DFT results

According to r2SCAN, C2Mg in I4/mmm, no. 139 has a crystal density of 2.197 g/cc, a ⟨dNN⟩ of 1.564 Å, a lattice parameter a of 3.603 Å, a lattice constant c of 5.626 Å and an avg. NN distance at the Mg site (10 neighbors) of 2.536 Å. When it is measured, c = 5.03 Å (CaC2 type). When C2Mg (P42/mnm) is measured, the density is 2.073 g/cm³ (X-ray).

According to PBE, F4HgZn in I41/amd, no. 141 has a crystal density of 7.306 g/cc, a ⟨dNN⟩ of 2.279 Å, a lattice parameter a of 5.416 Å, a lattice constant c of 10.60 Å and an avg. NN distance at the Hg site (8 neighbors) of 2.409 Å.

At the PBEsol level, rutile MoO2 in P42/mnm shows a crystal density of 6.307 g/cc, a ⟨dNN⟩ of 1.992 Å, a lattice parameter a of 4.618 Å, a lattice constant c of 3.159 Å and an avg. NN distance at the Mo site (6 neighbors) of 2.017 Å. As measured, it has a = 4.847, c = 2.814 Å (diffraction). As measured, MoO2 (monoclinic, P21/c) has a density of 6.34 g/cm³.

At the PBE level, hexagonal Gd2O3 in P-3m1 shows a crystal density of 8.321 g/cc, a ⟨dNN⟩ of 2.326 Å, a lattice parameter a of 3.743 Å, a lattice constant c of 5.961 Å and an avg. NN distance at the Gd site (7 neighbors) of 2.426 Å. Measurements on Gd2O3 (Ia-3) find a density of 7630 kg/m³.

According to LDA, Sr2TiSnO6 in P4/mmm has a crystal density of 5.915 g/cc, a ⟨dNN⟩ of 2.111 Å, a lattice parameter a of 5.573 Å, a lattice constant c of 3.958 Å and an avg. NN distance at the Ti site (6 neighbors) of 1.939 Å.

According to PBEsol, MgSeTeZn in R3m, no. 160 has a crystal density of 5.627 g/cc, a ⟨dNN⟩ of 2.732 Å, a lattice parameter a of 3.937 Å, a lattice constant c of 19.54 Å and an avg. NN distance at the Mg site (6 neighbors) of 2.842 Å.

At the PBEsol level, Hg2SSe in P-4m2 shows a crystal density of 7.809 g/cc, a ⟨dNN⟩ of 2.585 Å, a lattice parameter a of 4.253 Å, a lattice constant c of 6.021 Å and an avg. NN distance at the Hg site (4 neighbors) of 2.606 Å.

According to PBEsol, ScInO3 in R3c has a crystal density of 5.682 g/cc, a ⟨dNN⟩ of 2.071 Å, a lattice parameter a of 5.402 Å, a lattice constant c of 14.42 Å and an avg. NN distance at the In site (6 neighbors) of 2.197 Å.